DFT results

## Mg15TeSe2S12 (Imm2)
r²SCAN results
magnetic moment: 0.00 μB per atom

## neodymium sulfoiodide (NdSI) (Pca21, no. 29), (010) surface plane
r2SCAN+rVV10 results
remark: 4f levels left out
ionization energy: 6.49 eV

## AlNbCo2 (101) surface (I4/mmm, no. 139)
r²SCAN results
surface energy: 2.69 J/m²

## U2CN2 (P-3m1)
r²SCAN results
volume: 13.9 Å³ per atom

## Al4YC3N (C2/m, no. 12)
r²SCAN results
volume: 12.1 Å³ per atom

## Al5Bi3O12 (Ia-3d, no. 230)
r²SCAN results
bulk modulus: 174 GPa

## titanium diphosphide (TiP2) (I4/mcm, no. 140)
r²SCAN results
density: 4.03 g/cm³
energy above competing phases: 35 meV/atom
cohesive energy: 4.67 eV/atom
states at Fermi level: 0.16 per eV per atom
observed: TiP2 (phase not stated): density = 4.272 g/cm³ (X-ray)

## Pt5Mg5BiAgLa12O36 (P-1, no. 2)
HSEsol results
calculated band gap with spin-orbit coupling: 2.93 eV
density: 8.07 g/cm³
energy above competing phases: 30 meV/atom

## CaSiTeO6 (P312, no. 149)
a hybrid's calculation of manganese's light (HSE06 ΔSCF on r2SCAN+U's structure, scaled to measurement) results
energy of Mn²⁺'s emission: 2.44 eV

## Li4CaGd2Al2N6 (C2/m)
r²SCAN results
volume: 11.7 Å³ per atom

## GaCo7Lu4 (P-3m1, no. 164)
r²SCAN results
formation energy: -0.27 eV per atom

## Ti16Fe12Ca3LiO48 (Cm, no. 8)
r2SCAN+U results
formation energy: -2.74 eV per atom

## TaCuO3 (R-3c, no. 167)
HSE06 results
calculated band gap: 2.10 eV
observed: band gap = 2.23 eV (powder, diffuse reflectance)

## B2CS (Pmc21, no. 26)
r²SCAN results
calculated band gap: 1.22 eV

## BeGdBO4 (P1, no. 1)
r²SCAN results
bulk modulus: 179 GPa

## Ca3Li4Si2N6 (C2/c, no. 15)
an estimate of Ce³⁺'s light (PBEsol ΔSCF and a learned potential's force constants, scaled to measurement) results
estimated energy of Ce³⁺'s 5d-4f emission: 1.52 eV

## TaPaC2 (011) surface (Pnma, no. 62)
r²SCAN results
surface energy: 2.63 J/m²

## ThCo2PrLaSrO8 (P4mm, no. 99)
HSE06 results
remark: 4f levels left out
calculated band gap: 2.85 eV

## La2CrRuO6 (P21/c), (112) surface
r²SCAN results
surface energy: 1.32 J/m²

## Ag47TlS24 (010) surface (Pm, no. 6)
r²SCAN results
surface energy: 0.33 J/m²

## Mo4AlNiCs2O16 (P-1, no. 2)
r2SCAN+U results
magnetic moment: 0.00 μB per atom

## NdLi3As2 (P-3m1, no. 164)
the Wannier-Mott model (on r2SCAN's masses and permittivity) results
remark: by the Wannier-Mott model; 4f levels left out
calculated binding energy of the exciton that the optical gap counts: 0.01 eV

## GaAcO3 (R-3c, no. 167)
HSE06 results
formation energy: -2.78 eV per atom

## Pt3Te5Se (P31m, no. 157)
r2SCAN+rVV10 results
formation energy: -0.42 eV per atom

## Co3ErB2 (P6/mmm, no. 191)
r²SCAN results
remark: 4f levels left out
calculated band gap: 0.00 eV

## LiAsTeO6 (0001) surface (P312, no. 149)
r2SCAN+rVV10 results
semilocal ionisation energy: 7.82 eV
semilocal electron affinity: 4.34 eV

## CoAl3 (P63/mmc), (10-11) surface, no spin
r²SCAN results
work function: 4.24 eV

## SnN2 (Pa-3)
r2SCAN+rVV10 results
volume: 10.9 Å³ per atom

## NaTi3Ru3AlTe (I-4m2)
r²SCAN results
magnetic moment: 0.00 μB per atom

## Ca7CdO8 (Fm-3m)
r²SCAN results
hole self-trapping energy: 0.44 eV
depth of the self-trapped hole's level: 1.10 eV

## OsFeTiSi (F-43m, no. 216)
r²SCAN results
shear modulus: 150 GPa
Young's modulus: 379 GPa

## Ga3PtSr2 (P-6m2, no. 187)
r²SCAN results
formation energy: -0.74 eV per atom